Rh4KO8 (No. 87) was studied in DFT (PBE), where its heat of formation equals -0.9 eV per atom.

Within DFT (PBE), Li3Ge (No. 65) is found to have a net magnetic moment μ of 0.0 μ_B/atom.

BaZnSe2O6 (No. 19) was studied in r2SCANh, where its heat of formation equals -1.6 eV per atom.

Within r2SCAN meta-GGA, La2MgSb4 (P4/nmm) is found to have a mean atomic volume of 30 Å³ per atom.

Within r2SCAN+U, Fe2Ni3O6 (No. 12) is found to have a maximum atomic magnetic moment μ_max of 3.97 Bohr magnetons, a spontaneous magnetization of 0.43 T and an energy by which FM order is favored over the best competing order of -113 meV per magnetic atom.

Within HSE06 hybrid DFT, vacancy-ordered double perovskite Rb2PdCl6 (Fm-3m) is found to have a theoretical E_g of 2.3 eV.

Sc5Hf5Co2Ni7 (P1) was studied in r2SCAN meta-GGA, where its mean atomic volume equals 16 Å³ per atom.

Within r2SCAN meta-GGA, Be2B2O5 (No. 41) is found to have a net magnetic moment μ of 0.0 μ_B/atom.

double perovskite cesium sodium yttrium chloride was studied in an optimally tuned hybrid (PBE-based), where its short-range HFX fraction α_SR (tuned) equals 48.2 % and its WF spread Ω for the orbital used to tune the hybrid equals 1.60 Å².

Within r2SCAN meta-GGA, Ca2Ir2Pt7B5 (Cm) is found to have a theoretical E_g of 0.0 eV.

Within r2SCAN meta-GGA, CaSi2 (I41/amd) is found to have a mean atomic volume of 20 Å³ per atom. Experimentally, CaSi2 (P-3m1) has a volume of 22.25 Å³/atom (diffraction).

VMgO3 (No. 2) was studied in r2SCAN meta-GGA, where its heat of formation equals -2.8 eV per atom.

MgCaF4 (No. 15) was studied in r2SCAN meta-GGA, where its heat of formation equals -4.0 eV per atom.

Within r2SCAN meta-GGA, In8PtLu2 (No. 123) (NM calculation) is found to have a shear modulus of elasticity of 27 GPa and a modulus of elasticity of 72 GPa.

Ca3Cu2O4Cl2 (I4/mmm) was studied in r2SCAN meta-GGA, where its net magnetic moment μ equals 0.0 μ_B/atom.

Within HSE06 hybrid DFT, HgMgSiTe4 (No. 82) is found to have a theoretical minimum direct band gap of 1.46 eV.

Within r2SCAN+rVV10, HgB2O3F2 (No. 5) is found to have a bulk modulus B of 100 GPa.

Within r2SCAN meta-GGA, PrB2O4Cl (No. 2) is found to have a calculated density of 4.11 g/cm3 and a decomposition energy ΔE_d (compound minus competing phases) of -7 meV per atom.

Within r2SCAN meta-GGA, AgBiHf2O6 (Pmc21) is found to have a calculated density of 9.76 g/cm3, a decomposition energy ΔE_d (compound minus competing phases) of 41 meV per atom and an E_coh of 6.08 eV per atom.

Within r2SCAN meta-GGA, PaB (Cmcm) is found to have a mean atomic volume of 15 Å³ per atom.

Bi4Au3Ho3 (No. 220) was studied in DFT (PBE), where its mean atomic volume equals 26 Å³ per atom.

Cu2O3 (copper(III) oxide) (No. 167) was studied in r2SCAN+rVV10, where its net magnetic moment μ equals 0.0 μ_B/atom.

ZnTh3P2N8 (P-3) was studied in r2SCAN meta-GGA, where its calculated density equals 8.97 g/cm3 and its E_coh equals 5.92 eV per atom.

Ca(OH)2·5H2O (P1) was studied in r2SCAN+D3, where its calculated density equals 1.90 g/cm3 and its decomposition energy ΔE_d (compound minus competing phases) equals 23 meV per atom.